| compound | symmetry | system | experimental value | method | remark | result |
|---|---|---|---|---|---|---|
| La6FeBi2 | P-62m | - | - | r²SCAN | - | magnetic moment 0.33 Bohr magnetons per atom |
| tetragonal Ba₅AuZn₄ | P4/mmm, No. 123 | - | - | r2SCAN+SOC | - | mean atomic volume 33.3 A^3/atom |
| Ba2Si3O8 | P21 | -0.75% biaxial strain in the (001) plane | - | r²SCAN | - | largest O–ligand distance in the first coordination shell 1.669 angstrom; out-of-plane strain normal to (001) 0.574 % |
| CsGeSb | P63mc | on the lattice of CsSnSb | - | PBEsol | - | arithmetic mean of the Voigt and Reuss shear moduli 11.06 GPa; Hill Young's modulus EH 26.18 GPa; elastic stiffness coefficient c11 28.33 GPa; elastic stiffness coefficient c12 6.94 GPa; elastic stiffness coefficient c13 5.66 GPa; elastic stiffness coefficient c33 30.88 GPa |
| monoclinic CdZrSi₂O₇ | C2, No. 5 | - | - | DD-r2SCANH | - | calculated E_gap 6.81 eV |
| monoclinic C₂₈H₁₆N₂ | C2/c, No. 15 | - | volume 10.38 Å³/atom (190 K, diffraction) | rVV10 | doubtful: the cell isn't fully relaxed | mean atomic volume 10.0 A^3/atom |
| tetragonal Ba₄Mg₄AlGa₃ | I4mm, No. 107 | +0.75% strain applied along the [110] axis | - | PBEsol | - | calculated E_gap 0.00 eV |
| LaSF | P63/mmc | - | LaSF (P4/nmm): volume 19.09 Å³/atom (diffraction) | LDA | - | mean atomic volume 18.4 A^3/atom |
| orthorhombic ZrRu₆Si₅ | Cmmm, No. 65 | - | - | mBEEF | - | calculated E_gap 0.00 eV |
| Zr3Ir2Si4 | C2/m | - | - | r²SCAN | - | D(E) averaged from about 0.2 eV below to about 0.2 eV above EF 0.403 states/eV per atom |
| monoclinic SrAg₂GeS₃Se | P2, No. 3 | - | - | PET-MAD-S 1.6 (machine-learned potential) | - | formation energy from the elements -0.88 eV/atom |
| tetragonal Sr₂MgPBi | P4/mmm, No. 123 | - | - | PET-MAD-S 1.6 (machine-learned potential) | - | lowest q = 0 optical phonon frequency ν_opt (minus sign if imaginary) -106.3 cm-1 |
| cubic MnPd₂Sn | Fm3̄m, No. 225 | - | - | PBEsol | - | D(E) averaged from about 0.2 eV below to about 0.2 eV above EF 0.468 states/eV per atom; ⟨vF⟩ 6.365 10⁵ m/s; spin polarization P close to the Fermi level -19.69 %; arithmetic mean of the Voigt and Reuss shear moduli 30.00 GPa; Hill Young's modulus EH 84.48 GPa; elastic stiffness coefficient c11 160.6 GPa |
| tetragonal W₆PtRh | P4/mmm, No. 123 | - | - | PBEsol | - | mean atomic volume 15.3 A^3/atom |
| tetragonal Hf₂Pt₂GaBi | P4̄m2, No. 115 | - | - | BLYP | - | calculated E_gap 0.00 eV |
| CuAlO2 | Pna21 | - | CuAlO2 (R-3m): volume 10.04 Å³/atom (diffraction) | MACE-MPA-0 (machine-learned potential) | - | mean atomic volume 11.4 A^3/atom |